Simulation summary

iridium oxide (P42/mnm, tetragonal), uniaxial strain ε = +2% along [001] by PBE → cell length a 4.511 angstrom, c 3.254 angstrom, theoretical density 11.25 g cm⁻³, avg. NN distance r_NN 1.980 angstrom, minimum distance from O to its nearest neighbors 1.980 angstrom, maximum first-shell bond length around oxygen 2.027 angstrom; vs lab value: unstrained IrO2 (rutile, P42/mnm): a = 4.499, c = 3.146 Å; unstrained IrO2 (tetragonal, P42/mnm): density 11.7 g/cm³ (298 K)
Ti3Sr2BaO9 (P-3m1, trigonal) by PBE → calculated minimum vertical band gap 2.053 eV
anatase-type tin dioxide by vdW-DF2 → CBM effective mass 0.14 m_e; vs lab value: SnO2 (P42/mnm): electron mass 0.3 m_e (density-of-states)
ZnSnO2 (P4mm, tetragonal) by HSE06@PBE → calculated E_gap 2.23 eV
hafnium diselenide, freestanding sheet by PBE → average in-plane Young's modulus of the sheet 66.31 N/m
GdLaO2S (P3m1, trigonal) by PBE → cell length a 3.971 angstrom, c 6.816 angstrom, theoretical density 6.425 g cm⁻³, avg. NN distance r_NN 2.466 angstrom, minimum distance from La to its nearest neighbors 2.390 angstrom, maximum first-shell bond length around lanthanum 2.426 angstrom
sodium hexafluorophosphate (R-3, rhombohedral) by SevenNet-0 (machine-learned potential) → lowest optical phonon frequency at Γ (imaginary shown as negative) 61.00 cm-1
Li2TeO3 (Cmm2) by PBE+D4 → hole conductivity effective mass (directional harmonic mean) 1.263 m_e
Al3NiPtCo (Amm2, orthorhombic) by LDA → net magnetic moment μ 0.02 μB per atom
Ti2SiGe (C2/m, monoclinic), +2% biaxial strain parallel to (001), zero out-of-plane strain by revPBE → near-Fermi-level density of states (DOS, window half-width ≈ 0.2 eV) 0.605 states/eV per atom
AlGa2InO6 (R3, rhombohedral), -0.5% biaxial strain parallel to (0001) by PBE → calculated E_gap 2.48 eV
LuRbSe2 (R-3m, rhombohedral), shear strain of +4.5% between the [11-20] and [1-100] directions by PBE → energy difference ΔE with respect to the unstrained lattice 5.083 meV/atom, shear stress σ_s 1.207 GPa
MoZrN2 (P-3m1, trigonal), +1% biaxial strain parallel to (0001) by PBE → calculated E_gap 0.00 eV
Ni2IrSi6 (P-3m1, trigonal) by PW91 → near-Fermi-level density of states (DOS, window half-width ≈ 0.2 eV) 0.280 states/eV per atom
GdGa2AlO6 (Cm), on the lattice of InGa2AlO6 by PBEsol → CBM effective mass 0.35 m_e
Li2SrSi2 (I4/mmm, tetragonal) by PET-OMat-S (machine-learned potential) → E_f -0.31 eV atom⁻¹
Ti2NiCoO6 (R3, rhombohedral), uniaxial strain ε = +2.4% along [0001] by r²SCAN (remark: not the ground state) → volume 10.2 Å3/atom
Sn3TiS2Se6 (P3m1, trigonal), at 1.5 GPa by PBE0 (remark: doubtful: the step to a band edge, which was taken from another method's bands, may not hold here) → calculated minimum vertical band gap 1.574 eV
zirconium titanate (P2/c, monoclinic), -1% biaxial strain parallel to (010) by MACE-MPA-0 (machine-learned potential) → volume 13.3 Å3/atom
B2 TiCu (Pm-3m) by PBE → theoretical density 6.287 g cm⁻³, avg. NN distance r_NN 2.674 angstrom, cell length a 3.087 angstrom, mean Ti-site bond distance (CN = 8) 2.674 angstrom; vs lab value: TiCu (amorphous): density 6.25 g/cm³
SnAu2Ag (F-43m, cubic) by PBEsol → near-Fermi-level density of states (DOS, window half-width ≈ 0.2 eV) 0.265 states/eV per atom, Fermi-surface average of v_F 9.357 10⁵ m/s
cupric oxide (P63/mmc, hexagonal), at 1 GPa by LDA → volume 11.5 Å3/atom; vs lab value: CuO (C2/c) at ambient pressure: volume 10.13 Å³/atom (diffraction)
NbTa2HfC4 (P2/m, monoclinic), shear strain of +4.5% between the [010] and [001] directions by PBEsol → calculated E_gap 0.00 eV
Ta4N (Pm-3m, cubic) by PBEsol → theoretical density 15.95 g cm⁻³, avg. NN distance r_NN 2.302 angstrom, cell length a 4.251 angstrom, mean first-shell distance ⟨R⟩ for the Ta site 2.713 angstrom